Within DFT-HSE06, monoclinic Hg₂ZnCdS₄ (Pm) (2 + 2 superlattice) is found to have a volume of 24.3 Å³ per atom. Within PET-OMat-S (machine-learned potential), AlGaN2 (P-4m2) (3 + 3 superlattice) is found to have a volume of 11.2 Å³ per atom. hexagonal KScO₂ (P6₃/mmc) was studied in DFT (LDA), where its volume equals 12.8 Å³ per atom. Within DFT-PBEsol, tetragonal Ta₂Ti₂WRu₃ (P4mm) (2 + 2 superlattice) is found to have a volume of 15.2 Å³ per atom. rock-salt zinc oxide (Fm-3m) was studied in PET-OMat-S (machine-learned potential), where its volume equals 10.2 Å³ per atom. In experiments on ZnO (P63mc), the volume is 11.90 Å³/atom (293 K, diffraction). Hf2Zr3Rh (R-3m) was studied in DFT-PBEsol, where its volume equals 20.6 Å³ per atom. W2B (I4/mcm) was studied in DFT-PBEsol, where its volume equals 12.1 Å³ per atom. As measured, it has a volume of 12.26 Å³/atom (diffraction). Within DFT (LDA), orthorhombic ordered GeAs₀.₅P₀.₅ (Amm2) (3 + 3 superlattice) is found to have a volume of 18.8 Å³ per atom. tetragonal NbPd (P4/nmm) was studied in DFT-r2SCAN, where its volume equals 16.5 Å³ per atom. tetragonal Sc₄Ru₂LiCu (P4/mmm) (1 + 1 superlattice) was studied in DFT-HSE06, where its volume equals 16.9 Å³ per atom. tetragonal Co₄LiGaGe₂ (P4/mmm) (1 + 1 superlattice) was studied in DFT-PBEsol, where its volume equals 11.1 Å³ per atom. Within PET-OMAD-S (machine-learned potential), orthorhombic PdAg₂Au₂ (Pmmn) (2 + 2 superlattice) is found to have a volume of 16.3 Å³ per atom. orthorhombic Ag₃Al (Pmmn) was studied in EAM (force field), where its volume equals 17.1 Å³ per atom. hexagonal Nb₂Ir₂SiGe (P-6m2) was studied in DFT-r2SCAN, where its volume equals 15.1 Å³ per atom. orthorhombic LaSc₃As₂P₂ (Cmmm) (1 + 1 superlattice) was studied in MACE-MPA-0 (machine-learned potential), where its volume equals 21.9 Å³ per atom. tetragonal ZrNi₂SiGe (P4/mmm) (2 + 2 superlattice) was studied in DFT-PBEsol, where its volume equals 13.9 Å³ per atom. Within DFT-PBEsol, tetragonal Co₄Ni₄N (I4/mmm) (1 + 1 superlattice) is found to have a volume of 9.9 Å³ per atom. monoclinic Li₂LaBiSe₄ (P2/m) was studied in DFT-r2SCAN, where its volume equals 25.1 Å³ per atom. Within DFT-r2SCAN, tetragonal LaYMgAl (P4mm) is found to have a volume of 27.5 Å³ per atom. trigonal Zr₂Mn₂GaGeC₂ (P3m1) (2 + 2 superlattice) was studied in PET-OMat-S (machine-learned potential), where its volume equals 13.9 Å³ per atom. Ba2AgAuIn (Pmmm) (1 + 1 superlattice) was studied in PET-MAD-S 1.6 (machine-learned potential), where its volume equals 31.3 Å³ per atom. cubic FeCo₂Al (Fm-3m) was studied in MACE-MPA-0 (machine-learned potential), where its volume equals 11.7 Å³ per atom. Within SevenNet-l3i5 (machine-learned potential), monoclinic ZrSnS₂Se₂ (Cc) is found to have a volume of 26.2 Å³ per atom. Within DFT-HSE06, CaYSeS (P4mm) (4 + 4 superlattice) is found to have a volume of 23.1 Å³ per atom.